According to PBE, Ho₂Cr₁₂As₇ (space group Pm, #6) (remark: 4f levels left out) has a computed E_g sampled on the k-grid (possibly larger than the full-zone gap, set to 0 when less than 0.1 eV) of 0.00 eV.
According to BLYP, Ni₂NH (space group P4̄m2, #115) (at 16 GPa) (remark: doubtful) has a mean density of states in a window of roughly ±0.2 eV centred on E_F of 0.228 states/eV per atom.
According to CHGNet 0.3.0 (machine-learned potential), ThPt₂Si₂ (space group P4/nmm, #129) (-1% biaxial strain in the (001) plane) has an energy relative to the unstrained structure of 0.948 meV per atom and an average in-plane stress (tensile positive) of -0.801 GPa.
At the r2SCAN level, ordered Sb₂S₁.₅Se₁.₅ (space group P2/m, #10) (remark: doubtful: the gap is so narrow that the bands may be inverted) shows a hole eff. mass (directional harmonic avg.) of 0.247 m_0.
At the HSE06@PBE level, LaYO₃ (space group P3m1, #156) (at 20 GPa) shows a computed E_g of 5.8 eV.
According to GLLB-SC, Ga3P2As (space group P3m1) (at 2 GPa) has a computed minimum direct energy gap of 2.271 eV.
According to r2SCAN, Hf₂GeO₆ (space group Immm, #71) has a density of 9.573 g/cm3, a mean nearest-neighbour (NN) spacing of 2.103 Å, a cell length a of 3.512 Å, a unit cell dimension b of 4.958 Å, a c-axis lattice parameter of 10.47 Å and a ⟨d⟩ from the Ge site to its 8 NNs of 2.097 Å.
At the PBEsol level, CaAg₂GeO₄ (space group I4̄2m, #121) (+2.4% uniaxial strain along [100], other dimensions held) (remark: doubtful) shows a hole eff. mass (directional harmonic avg.) of 2.318 m_0.
At the PBEsol level, PtSbSe3 (space group C2/m) shows a mean density of states in a window of roughly ±0.2 eV centred on E_F of 0.433 states/eV per atom.
At the PBE level, ordered In₀.₇₅Ga₀.₂₅Se (space group I422, #97) (at 0.5 GPa) shows a cell length a of 7.973 Å, a c-axis lattice parameter of 6.798 Å, a density of 5.610 g/cm3, a mean nearest-neighbour (NN) spacing of 2.826 Å and a ⟨d⟩ from the Se site to its 2 NNs of 2.638 Å.
According to PET-MAD-S 1.6 (machine-learned potential), Al₅GaP₆ (space group P31m, #157) (on the lattice of Al5GaAs6) has a C44 of 37.99 GPa, a ν_H of 0.171, a longitudinal sound speed in the polycrystalline material of 6.894 km s⁻¹, a transverse acoustic velocity v_T in polycrystalline form of 4.344 km s⁻¹ and an elastic Debye temperature θ_D of 501.0 K.
According to r2SCAN, MnFe₂Pt₄Ni₅ (space group Pmmm, #47) (+2% uniaxial strain along [100]) has a total magnetic moment per atom of 1.3 μB per atom.
At the PBEsol level, MnSeTe (space group P2₁/c, #14) (+1.2% uniaxial strain along [001]) shows a volume per atom of 20 Å³/atom.
At the HSE06@PBE level, Hf₅SiN₈ (space group R3̄m, #166) (at 5 GPa) shows a computed minimum direct energy gap of 2.435 eV.
According to HSE06@PBE, PbZnS2 (space group P3m1) has a computed E_g of 1.3 eV.
According to MACE-MPA-0 (machine-learned potential), La2Co3 (space group Cmce) (+2% uniaxial strain along [100]) has a volume per atom of 19 Å³/atom. In experiments on unstrained La2Co3 (Cmce), the volume is 19.59 Å³/atom (diffraction).
At the PBEsol level, TiCoGe (space group P6̄2m, #189) shows a mean density of states in a window of roughly ±0.2 eV centred on E_F of 0.802 states/eV per atom, a spin polarisation near the Fermi level of 6.55 % and a maximum site-projected spin moment of 0.141 μ_B.
According to PET-OMat-S (machine-learned potential), Sr2MnCoO6 (space group P4/mmm) (-1% biaxial strain in the (110) plane) has an energy relative to the unstrained structure of 1.807 meV per atom and an average in-plane stress (tensile positive) of -2.587 GPa.
At the r2SCAN level, GaB₃Sb₄ (space group Amm2, #38) shows an elastic Debye temperature θ_D of 392.5 K.
At the r2SCAN level, ZrMoCN (space group P3m1, #156) shows a mean density of states in a window of roughly ±0.2 eV centred on E_F of 0.361 states/eV per atom and an average v_F of 3.830 10⁵ m/s.
According to SevenNet-l3i5 (machine-learned potential), a two-dimensional (2D) nanosheet of PtSe₂ has a mean in-plane stiffness (2D Young's modulus) of 44.80 N/m.
At the r2SCAN level, LaScAl2O6 (space group R32) shows an average electron effective mass of 2.23 m_0.
At the LAK level, CoNiAu₂Sn₄ (space group P2/m, #10) (+1% biaxial strain in the (100) plane) shows a computed E_g of 0.0 eV.
According to PET-OMAD-S (machine-learned potential), ZnZrSb2 (space group R3m) (remark: without LO-TO splitting) has a top zone-centre optical mode of 220 1/cm.
At the LAK level, Al₃BN₄ (space group P3m1, #156) shows a heat of formation of -1.3 eV atom⁻¹.
According to PBEsol+D3(BJ), corundum-type In2O3 (space group R-3c) (+2% biaxial strain in the (0001) plane) has a volume per atom of 13 Å³/atom. Measurements on unstrained In2O3 (R-3c) find a volume of 12.61 Å³/atom (diffraction).
According to PBEsol, HgZn4S5 (space group R3m) has a hole eff. mass (directional harmonic avg.) of 0.416 m_0.
According to r2SCAN, B20 RhSi (space group P213) has a longitudinal sound speed in the polycrystalline material of 6.631 km s⁻¹, a transverse acoustic velocity v_T in polycrystalline form of 3.357 km s⁻¹ and an elastic Debye temperature θ_D of 478.5 K.
According to PBE0, ordered WSe₀.₅Te₁.₅ (space group P3m1, #156) (-1.2% uniaxial strain along [11-20]) has a computed minimum direct energy gap of 2.069 eV.
At the PBEsol level, Mg₆ZnO₇ (space group R3̄m, #166) shows a volume per atom of 9 Å³/atom.
At the GW (G0W0 from PBE) level, 3R-MoS2 (space group R3m) shows a computed E_g of 1.4 eV.
At the r2SCAN level, GeSi3 (space group R-3m) shows a computed minimum direct energy gap of 0.614 eV.